Simulation summary

Crystal; Space group; Case; measured; Theory; Remark; Result
IrPrSi; P4/nmm; -; -; r²SCAN; -; net magnetization 0.81 μB per atom
Pt₂ScY; P4/mmm; -; -; GGA-PBEsol; -; atomic volume 18.9 Å³ per atom
La3NiN3; P4/mmm; -; -; rSCAN; doubtful: it includes the strain energy of another functional's geometry; ΔE_f -1.37 eV/atom
Ga₃ZnFe₄; R-3m; [1-100] axis strained uniaxially by -2.4%; -; BEEF-vdW; -; "density of states within about 0.2 eV of the Fermi energy 1.202 states/eV per atom; spin polarization near E_F -74.21 %; maximum site-projected spin moment 1.362 μ_B"
CuRb₄CsSb₂; R-3m; sheared by +1.5% between the [0001] and [1-100] axes; -; r²SCAN; -; theoretical lowest direct band-gap energy E_dir 1.523 eV
BiInKH; P3m1; -; -; r²SCAN; -; average electron effective mass 0.04 m₀
BaSb; Fm-3m; -; -; vdW-DF-cx; -; "density of states within about 0.2 eV of the Fermi energy 1.432 states/eV per atom; mean Fermi velocity ⟨v_F⟩ 4.008 10⁵ m/s; energy per atom referenced to the P-62m structure 258.5 meV atom⁻¹"
W₂Si₃Ge; Amm2; [100] axis strained uniaxially by -2.4%; -; BLYP; -; density of states within about 0.2 eV of the Fermi energy 0.115 states/eV per atom
Zn₄CdO₅; I4/mmm; -; -; SevenNet-0 (machine-learned potential); -; "stiffness matrix element C44 54.53 GPa; ν_H 0.376; isotropic aggregate V_P 5.765 km s⁻¹; transverse wave speed c_T in a polycrystalline solid 2.568 km s⁻¹; Debye characteristic temperature from elastic data 387.8 K"
Pt₂Nb₃Ti₃; Pmm2; -; -; r²SCAN+SOC; -; ΔE_f -0.63 eV/atom
CdCu₂Sc₃; P4/mmm; -; -; GGA-PBEsol; -; ΔE_f -0.29 eV/atom
WAu; Pm-3m; -; -; LDA; -; theoretical VBM–CBM gap 0.00 eV
VNb₃N₅; Cm; -; -; PBEsol+DMFT; -; theoretical VBM–CBM gap 0.00 eV
ZnHg₂Mg₂Se₅; Imm2; -; -; PET-MAD-S 1.6 (machine-learned potential); -; incompressibility 49 GPa
Ca2PtNi3; R-3m; -; -; HSE; -; "stiffness matrix element C33 184.1 GPa; stiffness matrix element C44 46.79 GPa; ν_H 0.305; isotropic aggregate V_P 4.662 km s⁻¹; transverse wave speed c_T in a polycrystalline solid 2.468 km s⁻¹; Debye characteristic temperature from elastic data 325.2 K"
HgLi₂SiS₃Se; P1; -; -; PET-OMat-S (machine-learned potential); -; energy difference ΔE with respect to the Cm arrangement having 67% dissimilar-atom pairs 2.456 meV atom⁻¹
C₄H₇I₂NTe₂; Cc; [001] axis strained uniaxially by +1.2%; -; r²SCAN; doubtful; average electron effective mass 2.61 m₀
Ta₃VB₄; Pmm2; -; -; GGA-PBEsol; -; density of states within about 0.2 eV of the Fermi energy 0.240 states/eV per atom
PbBaGe₂O₆; Fm-3m; -; -; r²SCAN; -; "isotropic aggregate V_P 6.383 km s⁻¹; transverse wave speed c_T in a polycrystalline solid 3.793 km s⁻¹; Debye characteristic temperature from elastic data 550.7 K"
C26H18Se2; P-1; -; a = 10.598, b = 11.575, c = 9.947 Å (single crystal, 292.2 K, single-crystal X-ray diffraction, on the paper's own axes); HSE06+D3; -; "lattice parameter along the a axis 9.881 Å; b lattice parameter 10.52 Å; cell parameter along the c axis 11.35 Å; theoretical density 1.640 g cm⁻³; average distance from each atom to its closest neighbor 1.172 Å; minimum distance from H to its nearest neighbors 1.081 Å"
Mn₆MgSe₅Te₂; R3m; -; -; GGA-PBEsol; -; "density of states within about 0.4 eV of the Fermi energy 0.472 states/eV per atom; spin polarization near E_F -63.69 %; maximum site-projected spin moment 4.334 μ_B"
ULi₄Cs₂O₆; P-3m1; -; -; GAM; -; theoretical VBM–CBM gap 1.84 eV
Pt₅Ta; C2/m; -; -; r²SCAN; -; "density of states within about 0.2 eV of the Fermi energy 0.617 states/eV per atom; Hill-averaged shear modulus G_H 97.94 GPa; E_Hill 262.4 GPa; ν_H 0.340; isotropic aggregate V_P 4.424 km s⁻¹; transverse wave speed c_T in a polycrystalline solid 2.179 km s⁻¹"
Al₅AuMoTi; Pmm2; -; -; PET-MAD-S 1.6 (machine-learned potential); -; atomic volume 15.4 Å³ per atom
AlIr₂B; Cmcm; -; -; r²SCAN; -; "theoretical density 14.35 g cm⁻³; average distance from each atom to its closest neighbor 2.290 Å; lattice parameter along the a axis 2.873 Å; b lattice parameter 12.09 Å; cell parameter along the c axis 5.626 Å; mean Al-site bond distance (CN = 13) 2.709 Å"
Zn₂SrRb₂S₄; C2/m; -; -; GGA-PBEsol; without LO-TO splitting; top zone-centre optical mode 321 cm-1
CuAu₃; Pm-3m; +2% biaxial strain parallel to (111), zero out-of-plane strain; -; GGA-PBEsol; -; ⟨σ_∥⟩ (tension positive) 6.306 GPa
Ge3Si6C5; R3m; at 2 GPa; -; r²SCAN+rVV10; -; volumetric change -1.699 %
V2Ni12Si7; P-3; -; -; GGA-PBEsol; -; net magnetization 0.21 μB per atom
Al₃Pt₂; P-3m1; [11-20] axis strained uniaxially by +1%; -; EAM (force field); doubtful: it relaxed to a cell whose proportions differ from the given one's by over 8%; "strain-induced change in total energy -0.606 meV atom⁻¹; uniaxial normal stress (compression negative) -0.905 GPa"
Li2SiTeO6; R3; -; -; MS2; -; atomic volume 9.9 Å³ per atom
C₂H₇N₃O₂; P-1; external pressure of 1 GPa; C2H7N3O2 (P-1) at ambient pressure: volume = 7.98 Å³/atom (293 K, diffraction); PET-OMat-S+D3(BJ) (machine-learned potential); -; atomic volume 7.6 Å³ per atom